Simulation summary

As measured, CaSnO3 (Pnma) has a bulk modulus of 163 GPa (GdFeO3-type perovskite, isothermal, from high-pressure compression). At the PBE+D3 level, perovskite calcium tin oxide shows a B0 of 150 GPa.
Experimentally, Rh3Ti (Pm-3m) has a volume of 13.96 Å³/atom (diffraction). At the HSE06 level, L12 Rh3Ti shows an average volume per atom of 14 Å³/atom.
In the lab, PbVO5SeF (Pbca) shows a volume of 14.46 Å³/atom (293 K, diffraction). According to vdW-DF2, PbVO5SeF (Pbca, orthorhombic) has an average volume per atom of 16 Å³/atom.
Measurements on Cs2CuCl4 (Pnma) find a volume of 32.86 Å³/atom (diffraction). At the MS2 level, cesium tetrachlorocuprate(II) (Cs2CuCl4) (Pnma, orthorhombic) shows an average volume per atom of 34 Å³/atom.